| crystal | space group | experiment | theory | average volume per atom [Å³/atom] |
|---|---|---|---|---|
| Ti2NbSi | P42/n, No. 86 | - | r²SCAN | 16.4 |
| As2TeSe2 | P21/c, No. 14 | - | r²SCAN | 29.6 |
| Ra2CuTeO6 | I4/mmm, No. 139 | - | r²SCANh | 14.3 |
| Al4SnO7 | Pmn21, No. 31 | - | r²SCAN | 13.5 |
| Cs2MnSn3O8 | R3m, No. 160 | - | HSE | 18.2 |
| Sc2OSe2 | C2/m, No. 12 | - | r²SCAN | 20.3 |
| Bi14CrO24 | P1 | - | HSE | 17.1 |
| GdGaSn2 | Cmcm, No. 63 | - | r²SCAN | 25.5 |
| C40 tantalum disilicide | P6422, No. 181 | volume 14.47 Å³/atom (diffraction) | r²SCAN | 14.4 |
| Fe4Ni15Zn | P4/mmm, No. 123 | - | r²SCAN | 10.9 |
| BaFeF4 | Cmc21, No. 36 | volume 15.33 Å³/atom (diffraction) | r²SCAN+U | 15.2 |
| La4TaN5 | I4, No. 79 | - | r²SCAN | 16.8 |